Compound, Space group, System, Functional, Remark, Theoretical band gap [eV], measured
KSn2Br5, I4/mcm, -, hybrid DFT (HSE06), -, 2.98, -
VMo3H4, P63/mmc, no spin, DFT (r2SCAN), -, 0.00, -
ScVBi, I4/mmm, -, DFT-PBE, -, 0.00, -
Ruddlesden-Popper distrontium stannate, I4/mmm, -, HSEsol, -, 4.73, "Sr2SnO4 (Cmce): optical gap = 4.6 eV (roughly, at an unstated temperature, by optical absorption)"
Co3O4, Pmma, -, DFT (r2SCAN), -, 0.74, -
BeB2O4, P-1, -, hybrid DFT (HSE06), -, 9.42, -
Pd3B, Pnma, -, DFT-PBE, -, 0.00, "band gap = 0 eV (metallic, no gap)"
calcium gadolinium oxoborate, Cm, -, DFT-PBE, -, 3.31, -
NaSr2LaTe4, Cmmm, -, hybrid DFT (HSE06), -, 1.45, -
K3ZnPH2, R3m, -, DD-r²SCANH with spin-orbit coupling, -, 2.73, -
WMoC, P31m, -, DFT (r2SCAN), -, 0.00, -
Na2CuCl4, C2/m, -, DFT (r2SCAN), -, 1.30, -
Fe3Rh5, Im-3m, -, DFT (r2SCAN), -, 0.00, -
NaBaSb, P-62m, -, hybrid DFT (HSE06), -, 1.37, -
Ca2SbSeI5, C2/m, -, hybrid DFT (HSE06), -, 2.04, -
PbCl2-type tin dichloride, -, -, hybrid DFT (HSE06), -, 3.94, "band gap = 3.9 eV (300 K, diffuse reflectance)"
MnCN2, R-3m, -, hybrid DFT (HSE06), -, 3.33, "band gap = 3.4 eV (powder, 295 K, N K-edge X-ray emission and absorption)"
Rb2CaSi4, P21/m, -, hybrid DFT (HSE06), -, 1.90, -
NaLa2NbO6, P21/c, -, hybrid DFT (HSE06), -, 5.23, -
Pr5Pt3Au, P63/mcm, -, DFT (r2SCAN), 4f levels left out, 0.00, -
CeBi2O4Se, P4/mmm, -, r²SCAN+rVV10, -, 0.71, -
ZnCoO2, Pna21, -, r²SCAN+U, -, 1.21, -
disodium molybdate, I-42d, -, hybrid DFT (HSE06), -, 5.96, "Na2MoO4 (Fd-3m): optical gap = 4.57 eV (absorption edge from [F(R)hv]^2 plot, UV-Vis diffuse reflectance)"
RbMoReAs2, P-6m2, -, hybrid DFT (HSE06), -, 0.47, -